AlGaN2(11-20) slab (#156), d_slab = 9.4 Å | HSE06@PBE | theoretical bandgap: 3.64 eV
Al5P4As (I-4) | HSE06@PBE | theoretical bandgap: 2.24 eV
Mg3Zn2O5 (C2/m), (100) surface, 17.3 Å film | DFT (LDA) | theoretical bandgap: 0.00 eV
AlInAsSb(11-20) slab (#160), d_slab = 4.3 Å | DFT-PBE | theoretical bandgap: 1.46 eV
K3P(10-10) slab (#194), d_slab = 9.9 Å | DFT-PBEsol | theoretical bandgap: 0.00 eV
tetragonal WSi2 (I4/mmm), (110) surface, 11.3 Å film | AM05 | theoretical bandgap: 0.00 eV; vs expt.: WSi2 (hexagonal, P6222): band gap = 0.4 eV (film, thermal gap from intrinsic region above 800 K, metastable phase, sheet resistivity vs temperature)
GaAlAs2, (11-20) film, about 8 Å thick ({110} on the underlying cubic axes), with Sb for the outermost As | DFT (LDA) | theoretical bandgap: 0.44 eV
hcp Zn(10-10) slab, d_slab = 11.4 Å | RPBE | theoretical bandgap: 0.00 eV; vs expt.: bulk Zn (P63/mmc): band gap = 0 eV (a metal, no gap)
Al4B4P5N3 (Imm2) | PBE+D3(BJ) | theoretical bandgap: 0.00 eV
galena (PbS) (#225), (001) face, d_slab = 12.0 Å | WC | theoretical bandgap: 1.17 eV; vs expt.: bulk PbS (galena, Fm-3m): band gap = 0.4 eV
MgCdTe2 (P3m1) | HSE06@PBE | theoretical bandgap: 1.95 eV
chromatite (CrCaO4), (110) face, d_slab = 13.0 Å | B3LYP (remark: doubtful) | theoretical bandgap: 3.82 eV